We ran LDA+SOC on WC-type NbN (P-6m2) and found that its density of states within about 0.2 eV of the Fermi level is 0.121 states/eV per atom. When SrNb₂C₂ (P2/m) is calculated with LDA, the density of states within about 0.2 eV of the Fermi level is 0.537 states/eV per atom. When a freestanding sheet of ordered GaSe₀.₅S₀.₅ (ε_biax = +1% in plane) is calculated with HSE06@PBE, the calculated smallest direct gap is 2.744 eV. When ordered W₀.₅Mo₀.₅SSe (P6̄m2) (+0.5% [11̄00] uniaxial strain) is calculated with r²SCAN+rVV10, the calculated smallest direct gap is 0.767 eV. Measurements on W0.5Mo0.5SSe (alloy, P63/mmc) find an optical gap of 1.74 eV (nanostructure, UV-Vis absorbance).